Computed values

r2SCAN gives AlCrB2O6 in C2/m, monoclinic an energy of formation of -2.69 eV per atom. r²SCAN+U gives LiYVWO6 in P42/n an energy of formation of -2.73 eV per atom. r2SCAN predicts that LaY2Pt3Sb3 in P3m1 has an energy of formation of -1.33 eV per atom. r²SCAN+rVV10 gives Bi2Se3 in Fddd, orthorhombic an energy of formation of -0.41 eV per atom. Experiment gives Bi2Se3 (R-3m) a formation enthalpy of -139.6 kJ/mol (powder, 298 K, EMF of concentration cells).